Simulation summary

With r2SCAN, we obtain for orthorhombic NiTiZrSi<sub>3</sub> (Amm2, no. 38) a lowest zone-centre optic mode frequency (negative when imaginary) of 92.20 cm^-1.
With HISS, we obtain for orthorhombic MoHfGe (Pnma, no. 62) (+4.5% biaxial (100) strain at constant perpendicular cell length) a computed bandgap energy of 0.00 eV.
Calculations on hexagonal Al<sub>2</sub>Ir (P-62m, no. 189) with HSE03 yield a D(E) averaged from about 0.2 eV below to about 0.2 eV above E<sub>F</sub> of 0.197 states/eV per atom.
With LDA, we obtain for tetragonal Pd<sub>5</sub>FeCo<sub>2</sub> (I4/mmm, no. 139) a cell volume per atom of 13.0 Å³/atom.
Calculations on trigonal Sn<sub>3</sub>Pb<sub>3</sub>S<sub>4</sub>Se<sub>2</sub> (P3m1, no. 156) (under uniaxial strain of +1% in the [0001] direction) with HSE06 yield a computed direct band gap of 0.488 eV.
Calculations on CrPb3SeTe3 (R3m) with SevenNet-l3i5 (machine-learned potential) yield a formation energy per atom of -0.35 eV atom⁻¹.
With r2SCAN, we obtain for monoclinic La<sub>2</sub>S<sub>3</sub> (C2/c, no. 15) a lowest zone-centre optic mode frequency (negative when imaginary) of 60.01 cm^-1, an average κ<sub>L</sub> at room temperature of 2.026 W m⁻¹ K⁻¹ and an average κ<sub>L</sub> at room temperature (isotopically pure) of 2.031 W m⁻¹ K⁻¹. In the lab, La2S3 (γ, Th3P4-defect structure, I-43d) shows a thermal conductivity of 2.3 W/(m K).
Calculations on MgVO3 (Cmcm) (-2% uniaxial strain along [001]) with PBEsol (remark: without LO-TO splitting) yield a highest optical phonon frequency at Γ of 979 cm^-1.
Calculations on rhombohedral Al<sub>3</sub>B<sub>2</sub>As<sub>4</sub>Sb (R3m, no. 160) with MACE-MPA-0 (machine-learned potential) (remark: without LO-TO splitting) yield a highest optical phonon frequency at Γ of 479 cm^-1.
Calculations on GaAl2P3 (Immm) with MS0 yield a D(E) averaged from about 0.2 eV below to about 0.2 eV above E<sub>F</sub> of 0.390 states/eV per atom.
With HSE06, we obtain for trigonal TiSi<sub>5</sub>C<sub>6</sub> (P3m1, no. 156) an average electron effective mass of 1.05 m0.
With r2SCAN, we obtain for trigonal Al<sub>8</sub>HfY<sub>3</sub> (P3m1, no. 156) (constrained to the Sc<sub>3</sub>HfAl<sub>8</sub> lattice) a ⟨d<sub>NN</sub>⟩ of 2.773 angstrom and a mean distance between the yttrium site and the 16 closest atoms of 3.156 angstrom.
Calculations on orthorhombic ScLuGe<sub>2</sub> (Amm2, no. 38) with AM05 yield a formation energy per atom of -0.87 eV atom⁻¹.
Calculations on monoclinic Cd<sub>4</sub>PbTe<sub>2</sub>Se<sub>3</sub> (Cm, no. 8) with PBEsol yield a formation energy per atom of -0.42 eV atom⁻¹.
Calculations on cubic AlFe<sub>3</sub> (Fm-3m, no. 225) (+3.6% biaxial (111) strain at constant perpendicular cell length) with r2SCAN yield a total magnetic moment per atom of 1.95 μB per atom. In the lab, unstrained AlFe3 (Fm-3m) shows a saturation moment per atom of 1.3 μB.
With AM05, we obtain for Ga3AlN2P2 (Cm) (-0.75% uniaxial strain along [010]) a strain energy of 0.487 meV atom⁻¹ and a σ<sub>uniaxial</sub> (tensile > 0) of -1.310 GPa.
With BEEF-vdW, we obtain for tetragonal Al<sub>5</sub>RuNbTi (P4/mmm, no. 123) a D(E) averaged from about 0.2 eV below to about 0.2 eV above E<sub>F</sub> of 0.716 states/eV per atom.
Calculations on rhombohedral Ta<sub>2</sub>NbC<sub>2</sub> (R-3m, no. 166) with PET-OMAD-S (machine-learned potential) yield a cell volume per atom of 12.6 Å³/atom.
With rigid-ion Morse (force field), we obtain for BaMgO2 (P4/nmm) (remark: without LO-TO splitting) a highest optical phonon frequency at Γ of 614 cm^-1.
Calculations on orthorhombic Sn<sub>5</sub>Se<sub>4</sub>Te (Immm, no. 71) with PBEsol yield a modulus of rigidity (Hill average) of 27.65 GPa, a modulus of elasticity (Hill average) of 70.77 GPa, an isotropic Poisson ratio (VRH) of 0.280, a longitudinal sound speed in the polycrystalline material of 3.781 km s⁻¹, a polycrystalline shear wave velocity of 2.091 km s⁻¹ and a Debye temperature from elastic constants of 230.6 K.
Calculations on rhombohedral CsAsTe<sub>2</sub> (R3m, no. 160) with PBEsol yield a modulus of rigidity (Hill average) of 17.27 GPa, a modulus of elasticity (Hill average) of 43.78 GPa, an elastic stiffness constant C<sub>11</sub> of 50.89 GPa, an elastic stiffness constant C<sub>12</sub> of 18.34 GPa and an elastic stiffness constant C<sub>13</sub> of 21.25 GPa.
Calculations on trigonal Zr<sub>2</sub>CN<sub>4</sub> (P-3m1, no. 164) with GLLB-SC yield an average electron effective mass of 0.74 m0.
Calculations on tetragonal CuMgP (P4/nmm, no. 129) with PET-MAD-S 1.6 (machine-learned potential) (remark: without LO-TO splitting) yield a highest optical phonon frequency at Γ of 347 cm^-1.
With r2SCAN+D3(BJ), we obtain for trigonal V<sub>3</sub>S<sub>5</sub>Se (P3m1, no. 156) (constrained to the Mo<sub>3</sub>S<sub>5</sub>Se lattice) (remark: without LO-TO splitting) a highest optical phonon frequency at Γ of 444 cm^-1.
With mBEEF, we obtain for trigonal InLiRbCsH<sub>6</sub> (P3m1, no. 156) (remark: doubtful: the cell isn't fully relaxed) a cell volume per atom of 18.1 Å³/atom.
Calculations on orthorhombic GeSiO<sub>4</sub> (Cmmm, no. 65) with r2SCAN yield a static dielectric constant κ of 11.7.
Calculations on tetragonal Al<sub>2</sub>ZnAuLa (I-4m2, no. 119) with PBEsol yield a formation energy per atom of -0.57 eV atom⁻¹.
Calculations on monoclinic Ga<sub>2</sub>InBSb<sub>4</sub> (Pm, no. 6) with PBEsol (remark: without LO-TO splitting) yield a highest optical phonon frequency at Γ of 484 cm^-1.
With r2SCAN+rVV10, we obtain for GeBi2Te4 (R-3m) (-1% uniaxial strain along [0001]) a unit-cell parameter a of 4.342 angstrom, a unit cell dimension c of 41.55 angstrom, a crystal density of 7.348 g/cc, a ⟨d<sub>NN</sub>⟩ of 3.027 angstrom, a shortest center-to-vertex distance in the Bi coordination polyhedron of 3.050 angstrom and a distance from Bi to its farthest first-shell neighbor of 3.256 angstrom. As measured, unstrained GeBi2Te4 (R-3m) has a = 4.328, c = 41.358 Å (powder XRD). As measured, unstrained GeBi2Te4 (hexagonal, R-3m) has a density of 7.54 g/cm³.
With HSE12, we obtain for tetragonal ZnRu<sub>3</sub>V<sub>2</sub> (P4/mmm, no. 123) a bulk modulus B of 253 GPa.
With PBEsol+D3(BJ), we obtain for tetragonal Al<sub>2</sub>SbAs (P-4m2, no. 115) (m/n superlattice, m = 3, n = 3) (remark: doubtful: it includes the strain energy of another functional's geometry) a formation energy per atom of -0.17 eV atom⁻¹.
With HSE06, we obtain for trigonal InAuSb (P3m1, no. 156) a computed bandgap energy of 0.00 eV.